DFT results

formula & symmetry & case & theory & remark & result & measured \\
\hline
monoclinic TaVMoO$_{8}$ (tantalum vanadium molybdenum oxide) & #8 & +1% uniaxial deformation along [001] & r²SCAN & - & largest V–ligand distance in the first coordination shell 1.717 Å; average lateral strain -0.195 % & - \\
Ta2TiSi6 & C222 & - & PBE & - & calculated density 7.335 g cm⁻³; mean NN distance 2.576 Å; lattice constant a 4.775 Å; cell parameter along the b axis 8.301 Å; unit cell dimension c 6.605 Å; average distance from the Ti site to its 10 nearest neighbors 2.692 Å & - \\
tetragonal cadmium oxide & #129 & - & rVV10 & doubtful & average DOS within approximately ±0.4 eV of the Fermi level 0.130 states/eV per atom & - \\
cubic lithium bismuthide & - & -2.25% uniaxial deformation along [111] & PET-OMat-S (machine-learned potential) & - & volume 18.6 Å3/atom & - \\
rhombohedral antimony & #166 & +1% uniaxial deformation along [11-20] & PBE & without LO-TO splitting & ω$_{max}$(Γ) 144 cm-1 & Sb (R-3m): highest zone-centre phonon 150 cm⁻¹ (at room temperature, by Raman spectroscopy, on crystalline antimony of 99.999% purity) \\
In2GaP3 & P3m1 & +0.5% biaxial strain in the (0001) plane & PBEsol & - & out-of-plane strain ε$_{⊥}$ for the (0001) orientation -0.278 % & - \\
CsCl-type RuZr & - & - & PBE & without LO-TO splitting & ω$_{max}$(Γ) 181 cm-1 & - \\
monoclinic GeSe$_{8}$Si$_{2}$Sn & #3 & - & PBEsol & - & harmonic average of the effective mass of holes over crystal directions 1.496 mₑ & - \\
tetragonal ZrTi$_{3}$O$_{8}$ (zirconium titanium oxide) & #115 & P = 12 GPa & GFN1-xTB (tight binding) & - & volume 10.0 Å3/atom & - \\
rock salt lead telluride & #225 & - & LDA & - & volume 32.1 Å3/atom & volume 33.61 Å³/atom (298 K, diffraction) \\
Ga4PAsSb2 & I-4 & - & LDA & - & formation energy per atom -0.22 eV per atom & - \\
trigonal lanthanum yttrium oxide & #156 & uniaxial ε_[1-100] = +2.4%, ε$_{⊥}$ = 0 & HSE06@PBE & - & calculated band gap 5.84 eV & - \\
monoclinic CHfN$_{5}$Ti$_{5}$ & #8 & - & PET-MAD-S 1.6 (machine-learned potential) & - & formation energy per atom -1.85 eV per atom & - \\
Au3Ag3Sn2 & Pmm2 & - & PET-OMAD-S (machine-learned potential) & - & volume 18.8 Å3/atom & - \\
ZrSn3S8 & R-3m & +0.75% biaxial strain in the (0001) plane & r²SCAN & - & ΔE vs. the undeformed cell 0.848 meV atom⁻¹; mean in-plane stress (negative in compression) 0.745 GPa & - \\
orthorhombic AsBrCaMg & #25 & - & GW (G0W0@PBE) & - & calculated band gap 1.90 eV & - \\
rhombohedral WTiC$_{2}$ (tungsten titanium carbide) & #166 & - & PET-OMat-S (machine-learned potential) & - & formation energy per atom -0.45 eV per atom & - \\
HfTiS$_{6}$ (hafnium titanium sulfide) & - & two-dimensional (2D) nanosheet & HSE06 & - & calculated band gap 1.49 eV & - \\
La3AgGeS7 & #173 & +2% biaxial strain in the (0001) plane & r²SCAN & - & calculated band gap 2.28 eV & unstrained La3AgGeS7 (hexagonal, P63): band gap 2.5 eV \\
orthorhombic hafnium germanate & #30 & - & PBE & - & wavenumber of the lowest-lying optical phonon at the Brillouin zone centre (negative if imaginary) 94.13 cm-1; direction-averaged optical dielectric constant 4.773; static refractive index n(0) averaged over directions 2.185 & - \\
MoP2 & C2/m & +2% uniaxial strain along [010], other dimensions held & PBEsol & - & mean NN distance 2.390 Å; shortest P–X distance (X in the first shell) 2.207 Å; largest P–ligand distance in the first coordination shell 2.747 Å & - \\
Rb2FCl & P4/mmm & - & HSE06 & - & calculated band gap 6.67 eV & - \\
ReMoS$_{4}$ (rhenium molybdenum sulfide) & - & two-dimensional (2D) nanosheet, uniaxially strained in-plane by -0.8%, normal to a shortest lattice vector & PET-OMAD-S (machine-learned potential) & - & ΔE vs. the undeformed cell 0.697 meV atom⁻¹; uniaxial stress (tension positive) -0.937 N/m & - \\
IrPt3Ni4Si8 & Pm & - & SevenNet-0 (machine-learned potential) & without LO-TO splitting & ω$_{max}$(Γ) 384 cm-1 & - \\